rhombohedral Sc2O3 (R-3c) was studied in DFT-r2SCAN, where its G equals 89 GPa and its Young modulus equals 231 GPa. In the lab, Sc2O3 (Ia-3) shows a shear modulus of 90.52 GPa (sonic resonance) and a Young's modulus of 229 GPa (powder, sonic resonance).
monoclinic Mo4Bi2RaO16 (C2/c) was studied in r2SCAN+rVV10, where its G equals 28 GPa and its Young modulus equals 72 GPa.